formula & space group & theory & V_MLIP (MLIP-relaxed geometry, not DFT-relaxed) [Å³/atom] & MLIP formation energy (MLIP-relaxed structure, no DFT relaxation) [eV/atom] & machine-learned force field energy above the hull of competing phases (MLFF-optimised geometry, not optimised by DFT) [meV atom⁻¹] & experimental value \\
\hline
PdTlSb2O8 & P-1 & a learned potential, on a structure that the potential relaxed and DFT didn't & 11.76 & -1.170 & 34 & - \\
Mn2BaOS2 & P4/mmm & a learned potential, on a structure that the potential relaxed and DFT didn't & 19.10 & -1.814 & 76 & - \\
PrMn2As3O12 & P1 & a learned potential, on a structure that the potential relaxed and DFT didn't & 11.14 & -2.015 & 45 & - \\
CsC8P & P21/m & a learned potential, on a structure that the potential relaxed and DFT didn't & 15.32 & -0.014 & 100 & - \\
CoLu2O4 & Fd-3m & a learned potential, on a structure that the potential relaxed and DFT didn't & 13.43 & -3.083 & 130 & - \\
LiCu4Ge3 & Pmm2 & a learned potential, on a structure that the potential relaxed and DFT didn't & 13.55 & 0.023 & 136 & - \\
RuLiF4 & P2/c & a learned potential, on a structure that the potential relaxed and DFT didn't & 10.84 & -2.178 & 29 & - \\
AuHgTeI & Pmma & a learned potential, on a structure that the potential relaxed and DFT didn't & 31.40 & -0.090 & 119 & - \\
ReNiBiO6 & P-1 & a learned potential, on a structure that the potential relaxed and DFT didn't & 14.86 & -1.394 & 48 & - \\
Na2BeSi3O8 & P-4 & a learned potential, on a structure that the potential relaxed and DFT didn't & 12.12 & -2.981 & 14 & - \\
LiB2PN4 & I-4 & a learned potential, on a structure that the potential relaxed and DFT didn't & 7.03 & -0.861 & 262 & - \\
Zr5Ir3Ga & P63/mcm & a learned potential, on a structure that the potential relaxed and DFT didn't & 18.55 & -0.658 & 134 & - \\
TaTm3Ba5O12 & P1 & a learned potential, on a structure that the potential relaxed and DFT didn't & 17.67 & -3.318 & 157 & - \\
TaRbOF4 & C2/m & a learned potential, on a structure that the potential relaxed and DFT didn't & 15.61 & -3.320 & 40 & - \\
NbBe2NaO5 & R3m & a learned potential, on a structure that the potential relaxed and DFT didn't & 9.94 & -2.788 & 126 & - \\
MnSeO3 & R3c & a learned potential, on a structure that the potential relaxed and DFT didn't & 12.51 & -1.394 & 107 & MnSeO3 (P21/c): volume 14.35 Å³/atom (293 K, diffraction); MnSeO3 (amorphous): formation enthalpy -165.9 kcal/mol (298 K, solution calorimetry) \\
MgSmNS & P4/mmm & a learned potential, on a structure that the potential relaxed and DFT didn't & 16.51 & -1.655 & 47 & - \\
HoLiC2O6 & P3 & a learned potential, on a structure that the potential relaxed and DFT didn't & 11.95 & -2.301 & 103 & - \\
Al2P & P-4m2 & a learned potential, on a structure that the potential relaxed and DFT didn't & 18.92 & -0.330 & 179 & - \\
Na2OsTaO6 & R-3 & a learned potential, on a structure that the potential relaxed and DFT didn't & 11.36 & -2.109 & 23 & - \\
Cr2Lu4O9 & Pmc21 & a learned potential, on a structure that the potential relaxed and DFT didn't & 11.38 & -3.422 & 51 & - \\
FeSr2SbO6 & P21/c & a learned potential, on a structure that the potential relaxed and DFT didn't & 12.23 & -2.473 & 26 & - \\
VAlBO4 & Imma & a learned potential, on a structure that the potential relaxed and DFT didn't & 7.99 & -2.598 & 285 & - \\
Nb2MgN4 & Cm & a learned potential, on a structure that the potential relaxed and DFT didn't & 11.64 & -0.850 & 196 & - \\
Li3BO3 & P-1 & a learned potential, on a structure that the potential relaxed and DFT didn't & 8.94 & -2.475 & 64 & Li3BO3 (P21/c): volume 8.74 Å³/atom (diffraction) \\
TiSi & P213 & a learned potential, on a structure that the potential relaxed and DFT didn't & 15.25 & -0.430 & 278 & TiSi (Pnma): formation enthalpy -143 kJ/mol (mass spectrometry) \\
SnRu4Mg2Sb & P4/mmm & a learned potential, on a structure that the potential relaxed and DFT didn't & 15.23 & -0.216 & 13 & - \\
VZnO3 & R3c & a learned potential, on a structure that the potential relaxed and DFT didn't & 9.78 & -2.156 & 67 & - \\
VOF3 & I4mm & a learned potential, on a structure that the potential relaxed and DFT didn't & 11.45 & -2.486 & 183 & VOF3 (P21/c): volume 13.02 Å³/atom (183 K, diffraction) \\
KAgFePO5 & P21 & a learned potential, on a structure that the potential relaxed and DFT didn't & 15.95 & -1.893 & 81 & - \\
Ga5Ti7 & P-3m1 & a learned potential, on a structure that the potential relaxed and DFT didn't & 15.97 & -0.387 & 66 & - \\
V3Mn2O8 & C2/m & a learned potential, on a structure that the potential relaxed and DFT didn't & 10.68 & -2.394 & 16 & - \\